DFT results

formula	symmetry	functional	volume [Å3/atom]	observed
SrCuF4	I4/mcm	r2SCAN meta-GGA	14.1	volume 14.16 Å³/atom (diffraction)
Sc2ZrSiP2S12	P-1	r²SCAN+rVV10	24.2	-
CoAl2Si	P2_1/c	r2SCAN meta-GGA	13.4	-
AlZrMoS5	Cm	r2SCAN meta-GGA	20.3	-
YCrNbO6	P2/c	r²SCAN+U	11.5	-
Nb5B3	P6_3/mmc	r2SCAN meta-GGA	14.3	-
ScSiO3	P2_1/c	r2SCAN meta-GGA	12.3	-
AgAuSe2	P4_2/mmc	r2SCAN meta-GGA	25.3	-
SiSeF8	I-4	r²SCAN+rVV10	15.1	-
Sr4CoN3	P2_1/c	r2SCAN meta-GGA	20.8	-
YCoTi2N4	P21/m	r2SCAN meta-GGA	10.2	-
SrCO3	C2/c	r2SCAN meta-GGA	12.8	SrCO3 (Pnma): volume 12.95 Å³/atom (diffraction)
Zn2O	Pm	r2SCAN meta-GGA	13.1	-
Y4Ge	P2_1/c	r2SCAN meta-GGA	29.8	-
CsGaTe2	C2/c	r2SCAN meta-GGA	42.0	-
Hf4Zr3N	P63/m	r2SCAN meta-GGA	20.1	-